Q: What does PBEsol give for CsLiGeF6 (space group C2, #5)?
A: The cell volume per atom is 16.7 Å³/atom.

Q: What does PBEsol give for MgCu2SiS3Se (space group Cm)?
A: The cell volume per atom is 19.1 Å³/atom.

Task: estimate the Stillinger-Weber (force field) result for ordered Hg0.4Zn0.6Se0.6Te0.4 (space group R3m, #160).
Answer: cell volume per atom 26.8 Å³/atom

Q: What does EAM (force field) give for MoAl3Cu2 (space group Imm2, #44) (remark: doubtful: it relaxed to a cell whose proportions differ from the given one's by over 8%)?
A: The cell volume per atom is 15.7 Å³/atom.

Q: What does PBEsol give for PdAuIn (space group R-3m, #166)?
A: The cell volume per atom is 19.0 Å³/atom.

Task: estimate the PET-OMat-S (machine-learned potential) result for CaLaIr4P4 (space group P4/mmm, #123).
Answer: cell volume per atom 17.1 Å³/atom

Q: What does PBEsol give for ordered WAl0.75In0.25O4 (space group P-1, #2)?
A: The cell volume per atom is 10.6 Å³/atom.

Q: What does PET-MAD-S 1.6 (machine-learned potential) give for TiTa2Nb6 (space group C2/m, #12)?
A: The cell volume per atom is 18.1 Å³/atom.

Task: estimate the r2SCAN result for Y4N3 (space group I4/mmm, #139).
Answer: cell volume per atom 17.0 Å³/atom

Q: What does HSE06 give for Na3Sr3AsSb2 (space group P-62m, #189)?
A: The cell volume per atom is 30.5 Å³/atom.

Q: What does r2SCAN+rVV10 give for YLuS3 (space group Cmcm, #63)?
A: The cell volume per atom is 21.7 Å³/atom.

Task: estimate the HSE06 result for GeS2 (space group Fdd2).
Answer: cell volume per atom 28.9 Å³/atom
Experiment gives GeS2 (Fdd2) a volume of 24.82 Å³/atom (diffraction).